Calculations on orthorhombic Ge7Sn (space group Pmn2_1) with GFN1-xTB (tight binding) yield a compression modulus of 68 GPa. Calculations on CaHg2Sb2 (space group I4/mmm) with PBE+D3(BJ) yield a crystallographic density Dx of 7.950 g cm⁻³, an average nearest-neighbor distance ⟨dNN⟩ of 2.978 Å, a lattice constant a of 4.195 Å and an average first-shell bond length around the Sb site of 2.835 Å. With MACE-MPA-0 (machine-learned potential), we obtain for orthorhombic Ru2CoNiAl4 (space group Cmmm) (-1% (001) biaxial strain) an energy difference ΔE with respect to the unstrained lattice of 2.798 meV atom⁻¹ and an average in-plane stress (σxx + σyy)/2 (tensile > 0) of -3.525 GPa. With DFT-r2SCAN, we obtain for CuPt-ordered In2AsSb a V/N of 31.8 Å³/atom. Experimentally, Ti0.75Nb0.25C (alloy, Fm-3m) has a Young's modulus of 497 GPa (nanoindentation). Calculations on cubic Ti3NbC4 (space group P-43m) with PET-OMat-S (machine-learned potential) yield an arithmetic mean of the Voigt and Reuss shear moduli of 51.55 GPa, a VRH Young's modulus of 139.9 GPa, an elastic stiffness constant C11 of 210.8 GPa, an elastic stiffness constant C12 of 139.8 GPa and an elastic stiffness constant C44 of 66.22 GPa. Calculations on Ge2Ti2Te5 (space group P-3m1) (+3% uniaxial strain along [11-20]) with rev-vdW-DF2 yield a lattice constant a of 3.827 Å, a unit cell dimension c of 18.27 Å, a crystallographic density Dx of 6.204 g cm⁻³, an average nearest-neighbor distance ⟨dNN⟩ of 2.822 Å, a d_min(Ge–first shell) of 2.920 Å and a longest Ge bond length in the first coordination shell of 3.254 Å. With DFT-PBE, we obtain for Pt3NiSi4 (space group Pm) (+1% biaxial strain in the (001) plane) a lattice constant a of 5.558 Å, a lattice parameter b of 3.607 Å, a unit cell dimension c of 5.884 Å, a crystallographic density Dx of 10.65 g cm⁻³, an average nearest-neighbor distance ⟨dNN⟩ of 2.392 Å and a d_min(Ni–first shell) of 2.367 Å. With r2SCAN+rVV10, we obtain for trigonal SnSi5C3Ge3 (space group P3m1) (uniaxially strained by +1% along [0001]) a mean density of states in a window of roughly ±0.4 eV centred on EF of 0.115 states/eV per atom. Calculations on Al2PN (space group R3m) with DFT-PBE yield a lowest q = 0 optical phonon frequency ν_opt (minus sign if imaginary) of 151.8 1/cm. With HSE06@PBE, we obtain for Ba3SrO2Cl4 (space group Cm) a theoretical band gap of 5.00 eV. Calculations on monoclinic LaYH2O4 (space group Pm) with DFT-PBEsol yield a V/N of 11.9 Å³/atom. With DFT-r2SCAN, we obtain for monoclinic SrZn2N2 (space group P2/m) (uniaxially strained by +1.6% along [100]) a mean density of states in a window of roughly ±0.2 eV centred on EF of 0.175 states/eV per atom, an energy difference ΔE with respect to the unstrained lattice of 1.054 meV atom⁻¹ and a uniaxial tensile stress (negative in compression) of 1.515 GPa.